1. W2VGeSi5 [Cm]: GGA-PBE E_f -0.30 eV per atom
2. TiV3Co4Si4 [Pm]: GGA-PBEsol E_f -0.72 eV per atom
3. AlTaO4 [Cmmm, #65]: r²SCAN E_f -3.19 eV per atom
4. MoSSe [P-3m1, #164], P-3m1 order with 25% unlike pairs: DFT-LDA (remark: doubtful: it includes the strain energy of another functional's geometry) E_f -0.91 eV per atom
5. GdPtHg [Pnma]: PBE+U E_f -0.80 eV per atom
6. LaLuAl2O6 [P-3m1, #164]: r²SCAN E_f -3.50 eV per atom
7. Ge3C [P3m1, #156]: DFT-LDA E_f 0.55 eV per atom
8. Si3P4 [P63/m, #176]: revPBE+D3(BJ) (remark: doubtful: it includes the strain energy of another functional's geometry) E_f 0.15 eV per atom
9. CSi5 [P31m, #157]: PET-OMat-S (machine-learned potential) E_f 0.16 eV per atom
10. Ba2NiWS6 [Fm-3m, #225]: r²SCAN (remark: doubtful: it includes the strain energy of another functional's geometry) E_f -1.14 eV per atom
11. TiIr2NiSi4 [Pm, #6]: r²SCAN (remark: doubtful: it includes the strain energy of another functional's geometry) E_f -0.41 eV per atom
12. CsCl-type NiSi: PW91 E_f -0.23 eV per atom; vs experiment: NiSi (Pnma): formation enthalpy = -0.447 eV/atom